Within PBEsol, FePt2Au(11-20) [R-3m] (4.1 Å thick film) is found to have a net moment of 1.01 μB per atom.
Within MS-PBEl, MnFeB2 [Amm2] is found to have a net moment of 1.00 μB per atom. As measured, MnFeB2 (alloy, Pnma) has a saturation moment per atom of 0.6816 μB (magnetometry).
Co2Ag(10-10) [P-3m1] (4.5 Å thick film) was studied in r2SCAN, where its net moment equals 1.28 μB per atom.
Within PBEsol, PdNi5 [P-62m] is found to have a net moment of 0.60 μB per atom.
NaCl-type GdBi(0 0 1) (15.7 Å thick film) was studied in r2SCAN, where its net moment equals 3.51 μB per atom.
Within BEEF-vdW, ZrMn6AlIn4Sn [P-6m2] is found to have a net moment of 1.23 μB per atom.
Within rVV10, a sheet of LiCrBr4 [P2/m] (2 layers) is found to have a net moment of 0.50 μB per atom.
Within vdW-DF-cx, CoSeS(0 0 1) [P2_13] (5.6 Å thick film) is found to have a net moment of 0.33 μB per atom.
Ir3Co(1 0 0) [Imm2] (6.7 Å thick film) was studied in BEEF-vdW, where its net moment equals 0.61 μB per atom.
Within LDA, VTaO4(0 1 0) [P2_1/c] (9.4 Å thick film) is found to have a net moment of 0.33 μB per atom.
Within r2SCAN, BaIrPtO6 [P312] is found to have a net moment of 0.33 μB per atom.
Within LDA, CrFeCo2 [I-4m2] (remark: doubtful) is found to have a net moment of 0.48 μB per atom.
A (11-20) film of RuCo2PtAl4 (about 8 Å thick ({110} on the underlying cubic axes), with Si for the outermost Al) was studied in r2SCAN, where its net moment equals 0.28 μB per atom.
DyH2 [Fm-3m] was studied in PBEsol, where its net moment equals 1.58 μB per atom.
Within PBEsol, a (101) surface slab of FeAu4 (~8 Å thick ({551} of the parent cubic lattice), outermost Au replaced by Cu) is found to have a net moment of 0.61 μB per atom.
Rh5Ni4(0 0 1) [I4/mmm] (5.5 Å thick film) was studied in r2SCAN, where its net moment equals 1.01 μB per atom.
LaPtNi4 [Cmmm] was studied in AM05, where its net moment equals 0.16 μB per atom.
CaMnRuP2 [F222] was studied in PBEsol, where its net moment equals 0.16 μB per atom.
Within LDA, Fe2MnGeN [I4/mcm] (remark: not the ground state) is found to have a net moment of 0.29 μB per atom.
Within PBEsol+SOC, a two-dimensional structure of FeMoO4Cl [P4/nmm] (1 monolayer) (remark: not the ground state) is found to have a net moment of 0.71 μB per atom.
Within r2SCAN, Mn3Si(0 0 1) [Pmmn] (4.2 Å thick film) (remark: doubtful: the cells may differ in a second way, such as a distortion that only some of them made, so their differences needn't come from the stated change) is found to have a net moment of 2.29 μB per atom.
PuOsB4(0 1 0) [Cmmm] (9.4 Å thick film) was studied in LDA (remark: not the ground state), where its net moment equals 0.69 μB per atom.
Mg4Ce2PtNi [Pm] was studied in PBEsol, where its net moment equals 0.14 μB per atom.
Within SOGGA, Co3PtNi2(0 0 1) [I4_1/amd] (21.0 Å thick film) is found to have a net moment of 1.18 μB per atom.